First-principles data

## Bi2SO6 (C2/c)
AK13 results
electron band mass: 0.69 m_e

## YPdZnGe$_2$ (I$\bar{4}$m2, no. 119), fixed YPdZnSi$_2$ cell
PBEsol results
e-ph resistivity at room temperature (I ∥ ab): 13.54 μΩ·cm
c-axis ρ$_e$-ph at room temperature: 17.14 μΩ·cm
EPC constant λ: 0.233
mean free path of electrons at room temperature: 15.06 nm

## Ti$_2$In (P6$_3$/mmc, no. 194)
r2SCAN results
formation energy per atom: -0.2 eV per atom

## Cs2GeF2Cl4 (I4/mmm), at 4 GPa
r2SCAN results
mean atomic volume: 24 Å³/atom

## InAl$_2$B$_2$N$_5$ (Imm2, no. 44), under uniaxial strain of +3% in the [001] direction
PBEsol results
mean atomic volume: 9 Å³/atom

## K$_3$Ta$_2$BiO$_9$ (P$\bar{3}$m1, no. 164), +0.75% (0001) biaxial strain
MACE-MPA-0 (machine-learned potential) results
remark: without LO-TO splitting
top zone-centre optical mode: 799 cm⁻¹

## L10 AuCu
r2SCAN results
a: 2.808 Å
c-axis length: 3.687 Å
density: 14.88 g/cm3
mean nearest-neighbour (NN) spacing: 2.709 Å
measured: a = 2.8, c = 3.67 Å (diffraction); AuCu (tetra-auricupride, P4/mmm): density = 15.03 g/cm³

## TiCu$_2$ (Fd$\bar{3}$m, no. 227)
r2SCAN results
density of states N(E) averaged over approximately E$_F$ ± 0.2 eV: 0.702 states/eV per atom
spin polarization P close to the Fermi level: 9.41 %
direction-averaged ω$_p$: 4.073 eV
direction-averaged resistivity scaling figure of merit (ρ$_{0λ}$): 11.30 10⁻¹⁶ Ω m²
E − E(P6/mmm): 26.01 meV/atom

## SrH$_2$CaO$_2$BrCl (Cm, no. 8), fixed SrH$_2$PbO$_2$BrCl cell
DD-r²SCANH results
calculated direct band gap: 7.568 eV

## CaF$_2$ (Pnnm, no. 58)
PBEsol+D3 results
energy difference ΔE with respect to the fluorite structure: 114.8 meV/atom

## Mo3Rh2Co (P-6m2), at 2 GPa
r2SCAN results
lowest zone-center optical phonon frequency (negative if imaginary): 67.30 cm⁻¹

## CuBO$_2$ (I$\bar{4}$2d, no. 122)
HISS results
mean atomic volume: 8 Å³/atom

## Ti$_3$IrRhIn$_3$ (P$\bar{6}$, no. 174)
LDA results
formation energy per atom: -0.6 eV per atom

## Cs$_3$KAg$_2$P$_2$ (Pm, no. 6)
PBEsol results
formation energy per atom: -0.3 eV per atom

## Hf$_2$WAu (P4/mmm, no. 123)
HSE06 results
remark: without LO-TO splitting
top zone-centre optical mode: 169 cm⁻¹

## Hg5ZnS5Te (Cm)
PET-OMat-S (machine-learned potential) results
remark: without LO-TO splitting
top zone-centre optical mode: 357 cm⁻¹